Simulation summary

TiPd12 in #204, (1 0 0) surface plane; r²SCAN; surface formation energy: 1.7 J m⁻²
NaLiBa3Ca5B6N12 in #8; r²SCAN; mass density: 3.54 g/cm^3; decomposition energy (negative if stable): 9 meV per atom; energy of cohesion: 5.33 eV/atom
La2S3 in Pnma; HSE06; calculated direct gap Eg^dir: 1.73 eV [expt.: La2S3 (γ, Th3P4-defect structure, I-43d): optical gap 2.8 eV]
ReOs3 in P63/mmc; PBEsol; E_f: -0.1 eV/atom
Be2SeS in #31; HSE06 with spin-orbit coupling where it matters, at 300 K; m*_DOS,h (HSE06): 0.64 m₀
Sn3GeSe4 in #26; HSE06; calculated direct gap Eg^dir: 1.31 eV; calculated band gap with SOC: 1.03 eV
RbTb2AsTe2 in #164; r2SCAN+rVV10 (remark: 4f moments left out); magnetization M: 0.0 μ_B/atom
Zr8C6Sb5 in P2/m; r²SCAN; E_f: -0.8 eV/atom
Si37C35 in #156; r2SCANh; volume per atom: 10 Å3/atom
Th4O7 in #227, (1 1 1) surface plane; r2SCAN+rVV10; surface formation energy: 1.1 J m⁻²
CsCl-type FeRh, (1 1 0) surface plane, slab: large; r²SCAN; fluorine adsorption energy calculated with the r²SCAN functional: -0.99 eV
Nb7Ru6B8 in #175; r²SCAN; mass density: 9.08 g/cm^3; decomposition energy (negative if stable): -24 meV per atom; energy of cohesion: 6.97 eV/atom; electronic density of states at the Fermi level N(EF): 0.39 per eV per atom
LaC in I4/mmm; r2SCAN+rVV10; magnetization M: 0.5 μ_B/atom
Ba2CaMoO6 in #87; r2SCAN+rVV10; calculated band gap: 2.6 eV
TaRuTe2 in #13; r²SCAN; volume per atom: 25 Å3/atom
LaPO4 in P21/c; HSE06; volume per atom: 13 Å3/atom [expt.: volume 12.66 Å³/atom (diffraction)]
Hf2AuC in #59; r²SCAN; volume per atom: 16 Å3/atom
Mg2ZnO3 in #123; r²SCAN; magnetization M: 0.0 μ_B/atom
Au6AlS2 in #11; r²SCAN; volume per atom: 20 Å3/atom
LiSbTe2 in #166; r2SCANh; calculated band gap: 1.3 eV
CuI in P-3m1; r2SCAN+D4; shear elastic modulus: 11 GPa; tensile modulus: 28 GPa
YZrTaN2 in #129; r²SCAN; mass density: 8.93 g/cm^3; decomposition energy (negative if stable): 46 meV per atom; energy of cohesion: 6.99 eV/atom; electronic density of states at the Fermi level N(EF): 0.26 per eV per atom
Mn15IrO48Cl16 in #6; HSE06+D3; calculated band gap with SOC: 1.98 eV; mass density: 2.74 g/cm^3
BaLu2Hf4S12 in P-1; r2SCAN+rVV10; volume per atom: 25 Å3/atom